First-principles data

* tetragonal Eu2ZnGe2OS6 (P-421m, No. 113), single point on the r2SCAN geometry: B3LYP calculated energy band gap 1.94 eV [experiment: band gap = 2.35 eV (powder, diffuse reflectance)]